{"compound": "rhombohedral GeSiCSn", "space_group": "No. 160", "method": "rev-vdW-DF2", "lattice constant a [Å]": 3.341, "lattice constant c [Å]": 45.57, "density [g/cm³]": 5.234, "mean distance to the nearest neighbour [Å]": 2.150}
{"compound": "rhombohedral GaInS3", "space_group": "No. 161", "system": "+1.6% biaxial strain parallel to (0001)", "method": "DFT (PBE)", "volume [Å³ per atom]": 21.2}
{"compound": "GaAlB2N4", "space_group": "Cm", "system": "-3% biaxial strain in the (100) plane, other dimensions held", "method": "DFT (PBEsol)", "hole mass (harmonic mean over directions) [m_e]": 0.756, "energy relative to the unstrained cell [meV/atom]": 33.18, "mean in-plane stress, positive in tension [GPa]": -22.48}
{"compound": "perovskite FeTiO3", "method": "revPBE", "remark": "not the ground state", "net magnetic moment [μB per atom]": 0.80}
{"compound": "orthorhombic TiMoTa2Si4", "space_group": "No. 25", "method": "PET-OMAD-S (machine-learned potential)", "remark": "without LO-TO splitting", "highest zone-center phonon frequency [cm⁻¹]": 427}
{"compound": "YInN2", "space_group": "R-3m", "system": "on the lattice of ScInN2", "method": "TPSS", "mean electron effective mass [electron masses]": 0.52}
{"compound": "tantalum(IV) sulfide (TaS2)", "system": "ultrathin sheet, under an in-plane biaxial strain of +0.8%", "method": "DFT (PBE)", "work function [eV]": 5.93}
{"compound": "trilayer nickelate La438", "method": "CHGNet 0.3.0 (machine-learned potential)", "volume [Å³ per atom]": 13.8, "experimental value": "volume 13.72 Å³/atom (diffraction)"}